First-principles data

According to r²SCAN, LaFeC2 (space group P41) has a net magnetic moment of 0.00 μB per atom. According to r2SCAN+U, Na4Ce2Br9 (space group P-3c1) has a net magnetic moment of 0.20 μB per atom. At the r²SCAN level, the Mn-Ru-Pd-Al compound MnRuPdAl (space group F-43m, cubic) shows a net magnetic moment of 0.00 μB per atom. According to r2SCAN+U, the silver chromium fluoride Ag$_3$CrF$_7$ (space group Cm, monoclinic) has a net magnetic moment of 0.18 μB per atom. According to r²SCAN, LaCrGe3 (space group P63/mmc) has a net magnetic moment of 0.00 μB per atom. When it is measured, the saturation moment per atom is 0.25 μB (hexagonal). At the r²SCAN level, the titanium iridium germanide TiIrGe (space group P-6m2, hexagonal) shows a net magnetic moment of 0.00 μB per atom. At the r²SCAN level, the barium scandium plutonium oxide Ba$_2$ScPuO$_6$ (space group Fm-3m, cubic) shows a net magnetic moment of 0.30 μB per atom. At the r²SCAN level, MnCoCuGe2 (space group Pmma) shows a net magnetic moment of 0.00 μB per atom.